When BeHBr (P21/c) is calculated with r2SCAN+rVV10, the formation enthalpy is -0.6 eV atom⁻¹.

We ran r²SCAN on Ti2As (I4/mmm) and found that its formation enthalpy is -0.9 eV atom⁻¹.

We ran DD-RSH-CAM with spin-orbit coupling on InGaSe3 (R3m) and found that its theoretical Eg^dir − Eg (DD-RSH-CAM) is 0.03 eV.

We ran r²SCAN on VCrGaC (P6_3mc) and found that its shear modulus is 119 GPa and its Young's modulus of elasticity is 285 GPa.

We ran r2SCAN+D4 on PSF3 (P-3m1) and found that its formation enthalpy is -2.1 eV atom⁻¹.

We ran r2SCAN+rVV10 on Rb3Zr2Cl9 (P6_3/mmc) and found that its average volume per atom is 28 Å³/atom.

When Ca2BiO2(AsO4) (Cmc2_1) is calculated with GGA-PBE, the average volume per atom is 15 Å³/atom. Measurements on it find a volume of 14.75 Å³/atom (diffraction).

We ran GGA-PBE on Ta2TcFe (Fm-3m) and found that its magnetization M is 0.0 Bohr magnetons per atom.

We ran r2SCAN+rVV10 on Al3SbSe4 (P2_1/m) (remark: the crystal is unstable) and found that its energy to release solid Se is 1.10 eV per Se atom.

We ran GGA-PBE on V5Re2B8 (Immm) and found that its formation enthalpy is -0.7 eV atom⁻¹.

When CaRh6SbAs3 (P-6m2) is calculated with GGA-PBEsol, the magnetization M is 0.0 Bohr magnetons per atom.

When Eu2NbMoN4 (Pmma) is calculated with GGA-PBE, the compression modulus is 210 GPa.

We ran r2SCAN+U on NiCo(TeO3)2 (P3) and found that its formation enthalpy is -1.2 eV atom⁻¹.

We ran GGA-PBE on Ca3CrN3 (Cmcm) and found that its formation enthalpy is -0.9 eV atom⁻¹.

We ran HSE on TlAuI2 (P4_2/m) and found that its theoretical smallest valence-to-conduction band separation at the same k-point is 3.84 eV, its density ρ is 4.93 g/cm³ and its decomposition energy (negative if stable) is 54 meV/atom.

When MgBe2Cl6 (P-4n2) is calculated with GGA-PBE, the formation enthalpy is -1.6 eV atom⁻¹.